Simulation summary

formula  symmetry  case  experiment  method  result
(1 0 0) WMoIn₂As₂ surface  C2/m, #12  14.0 Å film  -  PET-OMat-S (machine-learned potential)  surface energy 0.35 J/m2
HfZrBr2Cl6  P1  -  -  PBE+D3(BJ)  energy of formation -1.86 eV/atom
Hf₂Al₃  Fdd2, #43  neutral Al vacancy (11-fold site), 30-atom cell, Hf-rich  -  r2SCAN  defect formation energy 1.74 eV
GaAlO3  Cm  neutral Ga vacancy (6-fold site), 30-atom cell  GaAlO3 (alloy, R-3c): band gap 6.45 eV (film, XPS energy-loss onset)  PBEsol0  calculated widest gap near the Fermi level 3.332 eV; calculated gap between filled and empty levels 1.372 eV; net spin moment of the cell 3 μB; largest spin moment on one atom 0.678 μB
vacancy-ordered double perovskite caesium hexachloroplumbate(IV)  -  (1 1 0) surface, 15.3 Å film  -  MACE-MPA-0 (machine-learned potential)  surface energy 0.06 J/m2
B2 cobalt monoaluminide  Pm3̄m, #221  -  -  PW91  density of states within about 0.4 eV of the Fermi level 0.418 states/eV per atom
CaCo2As2  I4/mmm  (101) surface, 3.7 Å film  -  PBE  mean distance to the nearest neighbour 2.381 Å; distance between the film's outermost nuclei 3.211 Å; shortest distance between two atoms 2.218 Å
Li₂CdSnGe₂  R3m, #160  -  -  PBEsol  lattice constant a 4.451 Å; lattice constant c 21.80 Å; density 5.199 g/cm³; mean distance to the nearest neighbour 2.646 Å; shortest distance between two atoms 2.554 Å